r2SCAN+U gives ZnFeInO4 [P4/mmm] a formation energy from the elements of -1.6 eV atom⁻¹.
r2SCAN meta-GGA predicts that vanadium disilicide [I4/mmm] has a formation energy from the elements of -0.4 eV atom⁻¹. Experimentally, VSi2 (P6422) has a formation enthalpy of -112.4 kJ/mol (powder, high-temperature calorimetry).